When ScAlP2 (P3m1, trigonal) is calculated with DFT-PBE, the volume is 23 Å³/atom.
When TiIrGe2 (Pmn21, orthorhombic) is calculated with DFT-PBEsol, the volume is 16 Å³/atom.
When CdHg2Zn2Te5 (Imm2, orthorhombic) (+0.75% uniaxial strain along [100]) is calculated with Stillinger-Weber (force field), the volume is 32 Å³/atom.
We ran DFT-PBEsol on MnTi2SnO6 (R3, rhombohedral) and found that its volume is 11 Å³/atom.
We ran DFT (LDA) on BaSrHf2O6 (Amm2) (+1% biaxial strain in the (001) plane) and found that its volume is 14 Å³/atom.
We ran r²SCAN+rVV10 on Ge4SSe2Te (Pm, monoclinic) (-0.75% uniaxial strain along [100]) and found that its volume is 24 Å³/atom.
When sodium antimonide (Na3Sb) (Pmm2, orthorhombic) is calculated with DFT-PBEsol, the volume is 28 Å³/atom. Experiment gives Na3Sb (P63/mmc) a volume of 29.48 Å³/atom (diffraction).
When GaTa (Cmmm) (-3% uniaxial strain along [010]) is calculated with MACE-MPA-0 (machine-learned potential), the volume is 17 Å³/atom.